First-principles data

| compound | symmetry | case | theory | remark | result | observed |
|---|---|---|---|---|---|---|
| Zr2NbN3 | Immm | - | DFT-PBEsol | - | mean atomic volume 11 Å3/atom | - |
| h-boron nitride | - | +1% [1-100] uniaxial strain | GFN1-xTB (tight binding) | - | electron band mass 0.72 m₀ | - |
| TiV3O8 | Pmmm | - | DFT-PBEsol | - | formation energy -2.6 eV per atom | - |
| M'-YTaO4 | P2/c | +0.8% biaxial strain in the (001) plane | DFT-PBE | - | lattice parameter along the a axis 5.189 Å; unit cell dimension b 5.584 Å; length of lattice vector c 5.308 Å; calculated density 7.255 g/cc; mean nearest-neighbour distance 1.993 Å; shortest O–neighbor distance in the first coordination shell 1.890 Å | YTaO4 (M' monoclinic, P2/c): density 7.55 g/cm³ (lightly doped phosphor); YTaO4 (P2/c): a = 5.11, c = 5.292 Å (XRD, on the paper's own axes) |
| rhombohedral Ru-Fe compound RuFe | R-3m, rhombohedral | - | PET-OMat-S (machine-learned potential) | not the ground state | formation energy 0.2 eV per atom | - |
| trigonal cadmium sulfide (CdS) | P3<sub>1</sub>21, trigonal | - | DFT-PBEsol | - | theoretical lowest direct bandgap 0.966 eV | CdS (P63mc): band gap 2.42 eV (bulk) |
| antimony trisulfide (Sb<sub>2</sub>S<sub>3</sub>) | - | freestanding sheet, in the unit cell of Sb<sub>2</sub>Se<sub>3</sub> | DFT (r2SCAN) | - | ionization potential (IP) 5.5 eV | - |
| orthorhombic MgZnSi<sub>2</sub>O<sub>6</sub> | Pmc2<sub>1</sub>, orthorhombic | - | SevenNet-l3i5+D3(BJ) (machine-learned potential) | - | mean atomic volume 8 Å3/atom | - |
| monoclinic Al<sub>2</sub>PCl<sub>2</sub>Br | P2/m, monoclinic | +3% shear deformation between [001] and [010] | PBE+D3(BJ) | - | mean nearest-neighbour distance 2.263 Å; shortest Cl–neighbor distance in the first coordination shell 2.119 Å; maximum distance from Cl to its first-shell neighbors 2.297 Å | - |
| monoclinic CuMnO<sub>2</sub> | - | +1.5% [010] uniaxial strain | SevenNet-l3i5 (machine-learned potential) | - | mean atomic volume 12 Å3/atom | unstrained CuMnO2 (C2/m): volume 11.38 Å³/atom (diffraction) |
| HfSiO4 | P2/c | at 8 GPa | DFT-PBEsol | - | lattice parameter along the a axis 5.378 Å; unit cell dimension b 5.300 Å; length of lattice vector c 5.178 Å; calculated density 7.077 g/cc; mean nearest-neighbour distance 1.801 Å; average distance from the Hf site to its 6 nearest neighbors 2.031 Å | HfSiO4 (hafnon, zircon type, I41/amd) at ambient pressure: density 7 g/cm³ |
| ScAlB2N4 | P3m1 | - | SevenNet-0 (machine-learned potential) | - | frequency of the lowest Γ-point optical mode (negative values denote imaginary frequencies) 62.34 cm-1 | - |